formula & space group & case & theory & remark & result & experimental value \\
\hline
Cs2GeP2 & Ibam & -2.4% biaxial strain in the (100) plane & PBEsol+D3 & - & V/N 31.2 Å3/atom & - \\
AlRuSr$_2$O$_6$ & Fm$\bar{3}$m, #225 & under biaxial strain of +1% in the (001) plane & HSE12s & not the ground state & computed band gap E$_g$ 2.33 eV & - \\
CdLiRbSe$_2$ & I$\bar{4}$m2, #119 & constrained to the RbLiCdS$_2$ lattice & DD-PBE0 & - & computed E$_g$ (direct) 2.824 eV & - \\
Pt$_3$YB & P4mm, #99 & - & GGA-PBEsol & without LO-TO splitting & highest phonon wavenumber at q = 0 (without LO–TO splitting) 626 cm-1 & - \\
GaCu$_4$Hf & F$\bar{4}$3m, #216 & - & DFT-LDA & - & formation enthalpy -0.15 eV/atom & - \\
Ba2SeF2 & I4/mmm & - & r2SCAN meta-GGA & - & V/N 24.4 Å3/atom & - \\
MgCoGe & P4/nmm & -0.75% biaxial strain in the (001) plane & HISS & - & D(E) averaged from about 0.2 eV below to about 0.2 eV above E$_F$ 0.272 states/eV per atom; E(ε) − E(0) 1.161 meV atom⁻¹; average in-plane stress (tensile positive) -1.708 GPa & - \\
ZnNiPtHf & F$\bar{4}$3m, #216 & under biaxial strain of +1% in the (111) plane & GGA-PBEsol & without LO-TO splitting & highest phonon wavenumber at q = 0 (without LO–TO splitting) 178 cm-1 & - \\
AlB2-type LuB$_2$ & P6/mmm, #191 & - & r2SCAN meta-GGA & doubtful & highest Gamma-point phonon wavenumber of the calculated cell 722.1 cm-1 & - \\
Mo$_4$CoNb & Cmm2, #35 & constrained to the NbWMo$_4$ lattice & r2SCAN meta-GGA & - & magnetic moment per atom 0.35 μB per atom & - \\
ZnCd$_5$SSe$_5$ & R3, #146 & - & Stillinger-Weber (force field) & - & elastic constant C$_{44}$ 30.64 GPa; ν$_H$ 0.258; longitudinal wave velocity of the polycrystalline aggregate 4.260 km s⁻¹; shear sound speed (polycrystalline) 2.432 km s⁻¹; Θ$_D$ (elastic) 270.5 K & - \\
Ge$_9$C$_5$ & R3m, #160 & - & DFT-LDA & - & D(E) averaged from about 0.4 eV below to about 0.4 eV above E$_F$ 0.185 states/eV per atom & - \\
ordered Hf$_{0.5}$Zr$_{0.5}$Mo & Fm$\bar{3}$m, #225 & - & HSE06 hybrid DFT & - & mean carrier speed at the Fermi energy 5.138 10⁵ m/s & - \\
Ba7CaCd2 & P1 & - & MACE-MPA-0 (machine-learned potential) & - & K$_0$ 12 GPa & - \\
TaLa$_2$NaS$_5$O & P1, #1 & - & r2SCAN meta-GGA & doubtful: the cell and its end members may not have kept one structure & formation energy referenced to the R3 phases of NaLa$_2$TaO$_6$ and NaLa$_2$TaS$_6$ -18.38 meV atom⁻¹ & - \\
HgSnZn2Te4 & I-4 & - & DFT-LDA & - & formation enthalpy -0.17 eV/atom & - \\
Ga5PAs4 & I-4m2 & +0.8% biaxial strain in the (001) plane & DD-RSH-CAM & - & computed band gap E$_g$ 1.44 eV & unstrained Ga5PAs4 (alloy, F-43m): band gap = 1.62 eV (300 K) \\
In$_4$NAs$_3$ & P3m1, #156 & at a pressure of 1.5 GPa & r²SCAN+SOC & - & D(E) averaged from about 0.2 eV below to about 0.2 eV above E$_F$ 0.066 states/eV per atom & - \\
Ge$_5$Si$_2$C & P3m1, #156 & under uniaxial strain of +0.75% in the [11$\bar{2}$0] direction & GGA-PBEsol & - & V/N 19.3 Å3/atom & - \\
In$_4$Co$_2$Fe & I4/mmm, #139 & - & PBEsol+DMFT & - & largest persistent d-electron local moment in the paramagnet 0.955 μB; largest instantaneous d-shell moment m$_{inst}$ 1.973 μB; quasiparticle mass enhancement factor m*/m$_b$ 1.914 & - \\
Tl$_2$Au$_2$I$_3$Br$_5$ & P1, #1 & - & r²SCAN+rVV10 & - & effective mass of electrons 0.48 m₀ & - \\
SrCaPBr & R3m & - & GGA-PBEsol & - & mean long-wavelength refractive index 2.409 & - \\
NaBHfO$_4$ & I$\bar{4}$, #82 & - & HISS & - & V/N 13.6 Å3/atom & - \\
V2AlZn5 & C222 & - & HSE06 hybrid DFT & - & computed band gap E$_g$ 0.00 eV & - \\
Z phase (CrTaN) & - & - & r2SCAN meta-GGA & without LO-TO splitting & highest phonon wavenumber at q = 0 (without LO–TO splitting) 588 cm-1 & - \\
orthorhombic Cu2GeSe3 & Imm2 & -0.5% biaxial strain in the (001) plane & r2SCAN meta-GGA & - & D(E) averaged from about 0.2 eV below to about 0.2 eV above E$_F$ 0.123 states/eV per atom; E(ε) − E(0) 0.259 meV atom⁻¹; average in-plane stress (tensile positive) -0.395 GPa & - \\
AlB2-type MgB$_2$ & - & - & GGA-PBEsol & - & V/N 9.5 Å3/atom & volume = 9.68 Å³/atom (diffraction) \\
Au2TiAl & Fm-3m & on the lattice of Zr2TiAl & DFT-LDA & - & D(E) averaged from about 0.2 eV below to about 0.2 eV above E$_F$ 0.693 states/eV per atom; mean carrier speed at the Fermi energy 3.617 10⁵ m/s & - \\
ordered AlP$_{0.8}$As$_{0.2}$ & I$\bar{4}$, #82 & at a pressure of 1 GPa & RS-DDH & - & computed band gap E$_g$ 2.19 eV & - \\
BiRb$_2$SbO$_4$ & C2, #5 & under uniaxial strain of -3% in the [100] direction & r²SCAN+SOC & - & computed E$_g$ (direct) 2.273 eV & - \\
PbPtCd$_2$Sr & I4mm, #107 & - & r²SCAN+SOC & - & formation enthalpy -0.47 eV/atom & - \\
Ir$_3$Si & P4/mmm, #123 & - & GGA-PBEsol & - & D(E) averaged from about 0.2 eV below to about 0.2 eV above E$_F$ 1.123 states/eV per atom; mean carrier speed at the Fermi energy 3.722 10⁵ m/s; G$_{VRH}$ 120.3 GPa; VRH-averaged elastic modulus E 321.9 GPa; elastic constant C$_{11}$ 536.2 GPa; elastic constant C$_{12}$ 149.3 GPa & - \\